Calculated properties

According to PBE+U, La3YV4O16 [C222] has a ΔHf of -3.22 eV per atom.
According to MACE-MPA-0+D3(BJ) (machine-learned potential), ZrSnS3Se [P3m1] has a V/N of 23.0 A^3/atom.
At the DFT (PBEsol) level, TiMoC2 [Pmm2] shows a D(E) averaged from about 0.2 eV below to about 0.2 eV above EF of 0.858 states/eV per atom and an average Fermi velocity of 2.613 10⁵ m/s.
According to DFT (r2SCAN), Y2ScInN4 [Cm] (+2% biaxial strain parallel to (001)) (remark: without LO-TO splitting) has a maximum zone-center phonon frequency (no LO-TO splitting) of 598 cm⁻¹.
According to SevenNet-0+D3(BJ) (machine-learned potential), CaCdAsI [Pmm2] (at 1 gigapascals) has a V/N of 35.4 A^3/atom.
At the DFT (PBE) level, B1 barium telluride (under uniaxial strain of -2.4% in the [001] direction) shows a softest optical mode frequency at q = 0 (negative if unstable) of 84.47 cm⁻¹, a one-third of the trace of the high-frequency dielectric tensor of 6.059 and a n∞ (orientational average) of 2.462. When unstrained BaTe (Fm-3m) is measured, the refractive index is 2.44 (at 589 nm). When unstrained BaTe (rock-salt, Fm-3m) is measured, the electronic permittivity is 5.66.
According to DFT (PBE), a sheet of AgBr has a ΔHf of -0.39 eV per atom.
At the hybrid DFT (HSE06) level, Na4FeO3 [Cc] (+2% uniaxial strain along [001]) shows a largest atomic spin magnetic moment of 3.579 μB.
At the DFT (r2SCAN) level, SrCaTiZrO6 [F-43m] (in the SrCaHfZrO6 lattice) shows a calculated Eg (direct) of 2.723 eV.
According to DFT (r2SCAN), half-Heusler LiMgP (under uniaxial strain of -0.5% in the [110] direction) has an E_strain of 0.159 meV atom⁻¹ and a tension-positive uniaxial stress of -0.563 GPa.
According to DFT (PBE), CuInS2 (copper indium sulfide) [P3m1] has a V/N of 22.0 A^3/atom. When CuInS2 (I-42d) is measured, the volume is 21.04 Å³/atom (diffraction).
At the MACE-MPA-0+D3(BJ) (machine-learned potential) level, GaAlP2 [Cm] shows a ΔHf of -0.49 eV per atom.
At the LAK level, In2Al3As5 [R3m] (+3% biaxial strain parallel to (0001)) shows a calculated Eg (direct) of 1.096 eV.
At the DFT (PBE) level, TaVO5 [Pm] (at 3 gigapascals) shows an a-axis lattice constant of 3.796 angstrom, a unit-cell edge length b of 3.633 angstrom, a c of 6.353 angstrom, a calculated density of 5.971 g/cm³, an average nearest-neighbour interatomic distance of 1.825 angstrom and a shortest bond length from Ta to its first coordination sphere of 1.908 angstrom.
According to optB88-vdW, InGaS2 [P-6m2] (+1.5% biaxial strain in the (0001) plane) has an E_strain of 3.683 meV atom⁻¹ and a ⟨σ∥⟩ (tension positive) of 1.410 GPa.
At the GW (G0W0 from PBE) level, Ge4Se3Te [Pm] (-2% biaxial strain parallel to (001)) shows a calculated Eg (direct) of 0.954 eV.
According to r2SCAN+rVV10, epsilon-indium monoselenide has a softest optical mode frequency at q = 0 (negative if unstable) of 17.94 cm⁻¹.
At the Stillinger-Weber (force field) level, CdHgZnTe3 [Cm] (Cm atomic arrangement with 57% mixed pairs) shows a V/N of 31.9 A^3/atom.
According to DFT (PBE), a free-standing 2D crystal of Ca2FeO3Cl (biaxial in-plane strain ε = -1%) (remark: doubtful) has an E_strain of 2.387 meV atom⁻¹.
At the DFT (PBEsol) level, CuPt-ordered InGaSb2 [R3m] (-2% biaxial strain in the (11-20) plane) shows a c of 21.50 angstrom, a calculated density of 5.774 g/cm³, an average nearest-neighbour interatomic distance of 2.662 angstrom, a shortest bond length from Sb to its first coordination sphere of 2.616 angstrom, a longest Sb bond length in the first coordination shell of 2.783 angstrom and an out-of-plane strain normal to (11-20) of 1.502 %.
According to DFT-LDA, CdZnS2 [P3m1] has a V/N of 21.6 A^3/atom.
At the PBE+D3(BJ) level, SrPbAsI [Pmm2] shows a softest optical mode frequency at q = 0 (negative if unstable) of -29.72 cm⁻¹.
At the PET-MAD-S 1.6 (machine-learned potential) level, ScInN2 [C2/m] (under biaxial strain of -2.25% in the (001) plane, other dimensions fixed) shows a softest optical mode frequency at q = 0 (negative if unstable) of 146.8 cm⁻¹.
According to r2SCAN+D3(BJ), Hf2TiS3Se3 [Cm] (-0.75% biaxial strain parallel to (001)) has a longest Hf bond length in the first coordination shell of 2.643 angstrom and an out-of-plane strain normal to (001) of 0.356 %.